formula & space group & method & remark & result & measured \\
\hline
Sc2Pd3Pt & R-3m & PBEsol & - & V/N 17 A^3/atom & - \\
ZnY$_2$GeO$_6$ & R$\bar{3}$ & HSE06 & - & theoretical direct band gap 5.691 eV & - \\
BaSrAgZn & R3m & r2SCAN & - & ρ(300 K) 38 μΩ-cm & - \\
Pd$_4$Al$_3$ & Immm & TM & - & theoretical bandgap energy 0.0 eV & - \\
ZnPbGeO$_4$ & Pmc2$_1$ & HSE06 & doubtful & theoretical direct band gap 0.476 eV & - \\
K$_2$Li$_2$SnTe$_4$ & Fmm2 & MACE-MPA-0+D3(BJ) (machine-learned potential) & - & E$_f$ -0.8 eV/atom & - \\
HfTa$_3$Si$_2$ & Fmm2 & HSE06 & - & D(E) averaged from about 0.4 eV below to about 0.4 eV above E$_F$ 0.428 states/eV per atom & - \\
MoO$_3$-II & - & optB88-vdW & - & theoretical direct band gap 2.611 eV & MoO3 (orthorhombic alpha-MoO3, Pnma): smallest direct gap = 3.2 eV (nanostructure, diffuse reflectance spectroscopy) \\